hexagonal gallium(III) nitride
functional: PBE
energy of formation: -0.44 eV per atom
experimental value: formation enthalpy -37.7 kcal/mol (standard heat of formation extracted from N2 equilibrium pressure curve, equilibrium N2 pressure)

C15 NdIr2
functional: revPBE
energy of formation: -0.68 eV per atom
experimental value: formation enthalpy -202.8 kJ/mol (powder, direct synthesis calorimetry)